First-principles data

Within HSE06@PBE, Ta2O5 (Pmm2) (+3% biaxial strain in the (100) plane) is found to have a theoretical electronic band gap of 3.67 eV. As measured, Ta2O5 (phase not stated) has a band gap of 4.0 eV (n-type).

AgPbAs (P42/mmc) (at 1.5 GPa) was studied in DFT-PBEsol, where its theoretical electronic band gap equals 0.00 eV.

Within DFT-PBE, HfSiC2 (P63mc) (P3m1 order with 50% unlike pairs) is found to have a theoretical electronic band gap of 1.03 eV.

cubic K2SnCl6 was studied in MS2, where its theoretical electronic band gap equals 2.99 eV.

Within LAK, MoCrNi2 (P4/mmm) (remark: doubtful) is found to have a theoretical electronic band gap of 0.00 eV.

Li2ZrWO6 (R3) (-1% biaxial strain in the (0001) plane) was studied in HSE06@PBE, where its theoretical electronic band gap equals 5.06 eV.

Cs2Sn4Cl5Br5 (Cm) (+2.4% uniaxial strain along [100], other dimensions held) was studied in HSE06@PBE, where its theoretical electronic band gap equals 3.87 eV.

TaSi5C2Ge4 (Pm) was studied in DFT-PBEsol, where its theoretical electronic band gap equals 0.00 eV.

Within DFT (r2SCAN), RePtSb (F-43m) (on the lattice of MnPtSb) is found to have a theoretical electronic band gap of 0.00 eV.

PbAl2ZrO6 (R32) was studied in DFT-PBE, where its theoretical electronic band gap equals 2.23 eV.

SnSi4C5 (R3m) was studied in PW91, where its theoretical electronic band gap equals 1.04 eV.

KBa4Bi3O (I4/mcm) (on the lattice of KBa4Sb3O) was studied in HSEsol, where its theoretical electronic band gap equals 1.34 eV.

A 2D sheet of Bi2S3 was studied in HSE06@PBE, where its theoretical electronic band gap equals 1.69 eV.

Within PBE0@PBE, hexagonal Li3Sb (P63/mmc) is found to have a theoretical electronic band gap of 1.53 eV. In the lab, it shows a band gap of 1.0 eV (α, Na3As type, thermal gap, approximate).

MgCdZn2S4 (Amm2) (+2.4% biaxial strain in the (010) plane) was studied in HSE06@PBE, where its theoretical electronic band gap equals 2.74 eV.

CsKMgSe2 (P-4m2) (at 1.5 GPa) was studied in GW (G0W0 from PBE), where its theoretical electronic band gap equals 2.98 eV.

SnSrTi2O6 (P4/mmm) was studied in AM05, where its theoretical electronic band gap equals 0.98 eV.

HfCoNiSi2 (I-4m2) (-0.8% biaxial strain in the (001) plane) was studied in WC, where its theoretical electronic band gap equals 0.00 eV.

Within DFT (r2SCAN), Na6SnWO8 (P2) (+1.2% biaxial strain in the (001) plane) is found to have a theoretical electronic band gap of 3.00 eV.

K2PbSnO3 (C2) was studied in HSE06@PBE (remark: doubtful: the step to a band edge, which was taken from another method's bands, may not hold here), where its theoretical electronic band gap equals 1.91 eV.

WMoS2Se2 (Pm) was studied in HSE06@PBE, where its theoretical electronic band gap equals 1.18 eV. As measured, WMoS2Se2 (alloy, P63/mmc) has an optical gap of 1.74 eV (nanostructure, UV-Vis absorbance).

CoPt2Ni3Si6 (P4mm) (-1% biaxial strain in the (001) plane) was studied in LDA (VWN), where its theoretical electronic band gap equals 0.00 eV.

Hf3Co3Ge2Si (P-6) (on the lattice of Ti3Co3Ge2Si) was studied in DFT-PBEsol, where its theoretical electronic band gap equals 0.00 eV.

HgZn3Te4 (P3m1) was studied in DFT-PBE (remark: doubtful), where its theoretical electronic band gap equals 0.25 eV.